Calculated properties

compound; space group; system; functional; remark; result; observed
Y3CoNi2; P4/mmm, no. 123; -; optB86b-vdW; doubtful: it includes the strain energy of another functional's geometry; E_f -0.33 eV per atom; -
ordered In0.5Al0.5P; I-42d, no. 122; (001)-plane biaxial strain: +3%, cell clamped out of plane; HISS+SOC; without LO-TO splitting; top zone-centre optical mode 414 cm⁻¹; -
PbCd2Se2S; Cm, no. 8; -; MS1; -; volume per atom 31.1 Å³/atom; -
L12 Pt3In; -; +2.4% [001] uniaxial strain; DFT (LDA); -; volume per atom 15.6 Å³/atom; unstrained Pt3In (Pm-3m): volume 15.86 Å³/atom (diffraction)